Calculated properties

| Compound | Space group | Case | Theory | Result | experimental value |
|---|---|---|---|---|---|
| Mn4Co | R-3m | (20-25) surface | DFT-r2SCAN | surface energy γ 1.8 J m-2 | - |
| tetragonal EuNb$_{2}$V$_{2}$ | #139 | - | DFT-r2SCAN | density 7.74 g/cm3; decomposition energy (negative if stable) 362 meV atom⁻¹; cohesive energy of the solid 4.55 eV per atom; DOS at the Fermi level 1.26 per eV per atom | - |
| rhombohedral SrCr$_{3}$Si | #166 | - | DFT-r2SCAN | theoretical VBM–CBM gap 0.0 eV | - |
| monoclinic Sb$_{2}$O$_{5}$ (antimonic oxide) | #15 | - | r²SCAN+U | net magnetic moment μ 0.0 μ_B/atom | - |
| orthorhombic CdCr$_{3}$S$_{4}$ | #31 | - | DFT-r2SCAN | net magnetic moment μ 0.0 μ_B/atom | - |
| tetragonal Sm$_{5}$Co$_{7}$BH$_{9}$ | #129 | - | a learned potential, on a structure that the potential relaxed and DFT didn't | volume of the MLFF-optimized structure without DFT optimization 12.01 A^3/atom; energy of formation ΔE$_{f}$ from a machine-learned interatomic potential at the geometry optimized with that potential rather than DFT -0.451 eV per atom; energy relative to competing phases from a machine-learning potential, on a geometry optimized with the potential but not with DFT 27 meV atom⁻¹ | - |
| Na2CoAlO4 | P2/m | (111) surface, no spin | DFT-r2SCAN | surface energy γ 1.0 J m-2 | - |
| hexagonal Sc$_{3}$ZrN | #194 | - | DFT-r2SCAN | heat of formation -0.9 eV per atom | - |
| hexagonal MgMn$_{2}$Se$_{3}$ | #193 | - | DFT-r2SCAN | G 34 GPa; tensile modulus 88 GPa | - |
| tetragonal AlPS$_{4}$ (aluminium thiophosphate) | #82 | - | DFT-r2SCAN | volume 23 A^3/atom | AlPS4 (P222): volume 23.99 Å³/atom (diffraction) |
| cubic TiTaCo$_{6}$ | #225 | double counting: fixed, bands: pbesol, kelvin: 600 | PBEsol+DMFT at 600 K with a fixed double counting, paramagnetic | theoretical paramagnetic-phase band gap from dynamical mean-field theory 0.0 eV; effective mass enhancement from dynamical mean-field theory 1.55; γ per formula unit (DMFT) 34.1 mJ/(mol K²); maximum persistent local magnetic moment along one axis in the paramagnetic state (DMFT) 0.28 μB; maximum instantaneous local moment along a single axis (DMFT) 1.60 μB | - |
| monoclinic V$_{2}$O$_{5}$ (divanadium pentoxide) | #11 | treated as non-magnetic | r²SCAN+rVV10 | density 3.55 g/cm3; cohesive energy of the solid 5.92 eV per atom | V2O5 (Pmmn): cohesive energy 5.68 eV per atom (atomization enthalpy at 298 K, from measured heats, thermochemical cycle); V2O5 (rhombic, Pmmn): density 3.357 g/cm³ (291 K) |
| tetragonal ordered Sr$_{0.5}$Ca$_{0.5}$S | #141 | - | AFQMC on cohesion (against r²SCAN) | AFQMC correction to the cohesive energy -0.06 eV per atom | - |
| InAl3O6 | Pna21 | - | DFT-r2SCAN | volume 10 A^3/atom | - |
| monoclinic ReN$_{2}$ (rhenium dinitride) | #14 | - | DFT-PBEsol | fully quasi-harmonic average linear thermal expansivity at 300 K using the PBEsol functional 3.3 ppm/K; absolute ratio of negative- to positive-Grüneisen mode contributions to thermal expansion at 300 K (PBEsol) 0.00 % | - |
| rhombohedral Cs$_{2}$NiFeO$_{4}$ | #148 | - | r²SCAN+U | largest atom-resolved magnetic moment 3.62 μB; magnetisation μ$_{0M}$ 0.00 T; ferromagnetic stabilization energy relative to the lowest competing magnetic order -400 meV per magnetic atom | - |